[PBE0] LaVO4 (space group P21/c): a = 6.710 Å, lattice parameter b = 7.284 Å, unit-cell edge length c = 8.391 Å, lattice parameter β = 125.58 deg [lab value: b = 7.276, c = 6.717 Å (monoclinic monazite, 300 K, P21/n setting, powder XRD, on the paper's own axes)]